With r²SCAN, we obtain for 2H-WSSe in P63mc (-2% (0001) biaxial strain) an orientationally averaged effective hole mass (harmonic average) of 0.768 m_e.

With GGA-PBEsol, we obtain for Rb2VPAs in Immm a longest V–neighbour distance in the first coordination sphere of 2.442 angstrom.

With PBE+D3(BJ), we obtain for W3MoSe8 in Pmm2 (+3% [010] uniaxial strain) an orientationally averaged effective hole mass (harmonic average) of 0.996 m_e, a ΔE vs. the undeformed cell of 2.862 meV/atom and a stress along the uniaxial loading direction (positive for tension) of 1.511 GPa.

Calculations on Y3AlSi6N8O6 in Cm with MACE-MPA-0 (machine-learned potential) (remark: without LO-TO splitting) yield a top zone-centre optical mode of 1083 cm⁻¹.

With r2SCAN+rVV10, we obtain for RuCu2Co2 in I4/mmm (lattice fixed to that of RuRh2Co2) an average DOS within approximately ±0.2 eV of the Fermi level of 1.007 states/eV per atom, a spin polarization near the Fermi level of -31.83 % and a maximum atom-resolved spin moment of 1.870 μ_B.

With MACE-MPA-0 (machine-learned potential), we obtain for NiBi2SiO6 in R3 (remark: without LO-TO splitting) a top zone-centre optical mode of 710 cm⁻¹.

With GGA-PBE, we obtain for TaNbP2 in P3m1 a mean atomic volume of 19.6 Å³ per atom.

Calculations on theta-Al2O3 in C2/m (-1.6% (001) biaxial strain) with GGA-PBEsol yield a theoretical band gap E_g of 4.68 eV. Experiment gives unstrained Al2O3 (θ, C2/m) a band gap of 7.4 eV.

Calculations on SnGeO3 in R32 with MACE-MPA-0+D3(BJ) (machine-learned potential) yield a K_0 of 145 GPa.

With r²SCAN, we obtain for W2Mo in Fmmm (+0.75% [010] uniaxial strain) a longest W–neighbour distance in the first coordination sphere of 2.753 angstrom and an avg. transverse strain ε_T of -0.204 %.

Calculations on C49 TiSi2 in Cmcm (-3% [010] uniaxial strain) with GGA-PBE yield a unit-cell parameter a of 3.574 angstrom, a lattice constant b of 13.17 angstrom, a unit cell dimension c of 3.595 angstrom, a mass density of 4.083 g/cm3, a mean distance to the closest neighbouring atom of 2.511 angstrom and a minimum first-shell distance around Ti of 2.591 angstrom. In the lab, TiSi2 (Cmcm) shows a = 3.55, b = 13.49, c = 3.55 Å (film, X-ray diffraction, on the paper's own axes). In the lab, unstrained TiSi2 (C49, Cmcm) shows a density of 3.85 g/cm³ (X-ray).

With GGA-PBE, we obtain for ZrTa4C5 in R-3m (-3% (0001) biaxial strain) a mean atomic volume of 11.1 Å³ per atom.

With vdW-DF2, we obtain for cubic ZrN (+1.5% (001) biaxial strain) a mean atomic volume of 13.2 Å³ per atom. As measured, unstrained ZrN (Fm-3m) has a volume of 11.99 Å³/atom (diffraction).

With GGA-PBE, we obtain for RbLaIrO4 in I4mm (-1% (100) biaxial strain) a theoretical band gap E_g of 0.00 eV.

With GGA-PBEsol, we obtain for La8N4S3Se3 in Pm (-2.25% (001) biaxial strain) an effective mass of electrons of 0.88 m_e.

Calculations on anatase TiO2 in I41/amd (-1% (110) biaxial strain) with RPBE (remark: without LO-TO splitting) yield a top zone-centre optical mode of 592 cm⁻¹. In the lab, unstrained TiO2 (anatase, I41/amd) shows a highest zone-centre phonon of 639 cm⁻¹ (powder, Raman).